First-principles data

Task: estimate the GGA-PBEsol result for ordered Mg0.25Cd0.75Se0.25Te0.75 (space group P3m1) (-3.6% biaxial strain parallel to (0001)).
Answer: onset of the high-absorption region (α ≥ 10/μm) 2.495 eV, power reflection coefficient at 589 nm 26.96 %, refractive index n (λ = 589 nm) 3.120, extinction coefficient at 589 nm 0.336, refractive index n (λ = 193 nm) 1.469 and extinction coefficient at 193 nm 2.184

Task: estimate the HSE result for lanthanum niobate (space group I41/amd) (lattice parameters set to LuNbO4 values).
Answer: computed electronic band gap 5.77 eV
In the lab, unstrained LaNbO4 (monoclinic fergusonite, C2/c) shows a band gap of 4.35 eV (powder, UV-vis diffuse reflectance).

Q: What does r2SCAN+rVV10 give for TaSn2S2Se4 (space group P3m1)?
A: The computed electronic band gap is 0.00 eV.

Task: estimate the GGA-PBEsol result for NiAl4 (space group I4/m) (+1.2% biaxial strain parallel to (001)).
Answer: mean density of states in a window of roughly ±0.2 eV centred on EF 0.424 states/eV per atom, elastic strain energy 2.200 meV/atom and ⟨σ∥⟩ (tension positive) 1.940 GPa

Task: estimate the PET-OMat-S (machine-learned potential) result for In5HfN6 (space group C2/m).
Answer: incompressibility 150 GPa

Task: estimate the rVV10 result for C5FeO5 (space group C2/c).
Answer: computed lowest direct band-gap energy E_dir 3.397 eV

Q: What does r2SCAN+D3(BJ) give for V2Se3 (space group C2/m) (under uniaxial strain of -0.8% in the [010] direction)?
A: The longest Se bond length in the first coordination shell is 2.553 Å and the mean transverse normal strain is 0.139 %.

Task: estimate the HSE result for K2HfClBr5 (space group I4mm).
Answer: crystallographic density Dx 3.792 g/cc, mean nearest-neighbour distance 2.818 Å, a-axis length 7.595 Å, lattice parameter c 10.50 Å and mean distance d_avg of the 12 nearest atoms from the K site 3.771 Å

Q: What does HSE give for cubic perovskite barium bismuthate?
A: The Poisson's ratio (Hill) is 0.275, the speed of sound (longitudinal, polycrystalline) is 5.162 km s⁻¹, the aggregate shear-wave velocity VS is 2.873 km s⁻¹ and the Debye temperature ΘD from the average sound velocity is 373.8 K.

Task: estimate the r²SCAN result for CsRb2Co3F9 (space group C2).
Answer: total magnetic moment per atom 0.60 μB per atom

Task: estimate the r²SCAN result for Ta3Cr2Mo4 (space group P-3m1) (remark: doubtful).
Answer: mean density of states in a window of roughly ±0.2 eV centred on EF 0.559 states/eV per atom

Q: What does MACE-MPA-0 (machine-learned potential) give for Pd12Ag3Sn (space group P4/mmm)?
A: The V/N is 16.2 A^3/atom.